compound; space group; system; theory; remark; result; expt.
(11-20)-oriented FeCo5 surface; P-6m2, #187; 3.7 Å thick layer; DFT-PBEsol; -; work function 4.42 eV; -
(11-20)-oriented In3PAs2 surface; P3m1, #156; 8.5 Å thick layer; DFT-PBEsol; -; electron affinity 4.03 eV; -
ZrTiO4; I-4m2; -; optB88-vdW; -; "theoretical widest gap near the Fermi level 2.176 eV; theoretical gap between filled and empty levels 2.176 eV"; ZrTiO4 (alloy, Pbcn): band gap = 3.65 eV (diffuse reflectance at room temperature)
CsRb3H4; Pm-3m; Ba substituting for Cs, 1 in 4; PBE+D3(BJ); doubtful; "net spin moment of the cell 0.007 μB; largest spin moment on one atom 0.001 μB"; -
(010)-oriented SnGeN2 surface; Ima2, #46; 11.7 Å thick layer; PBE0@PBE; -; theoretical band gap 1.90 eV; -
Hg2ZnTe3; C2; -; DFT-PBE; -; "lattice constant a 7.513 Å; lattice constant c 10.34 Å; density 7.476 g/cm³; mean distance to the nearest neighbour 2.710 Å; mean distance from Zn to its 4 nearest neighbours 2.719 Å"; -
ZnSiN2; P3m1; neutral Zn vacancy, 36-atom cell; PBE+D3; -; "theoretical widest gap near the Fermi level 1.203 eV; theoretical gap between filled and empty levels 0.000 eV"; -
Ga5AlP6; P3m1, #156; neutral V_Ga (site 1 of 5), 48-atom supercell; DFT-PBE; doubtful; net spin moment of the cell 0.975 μB; -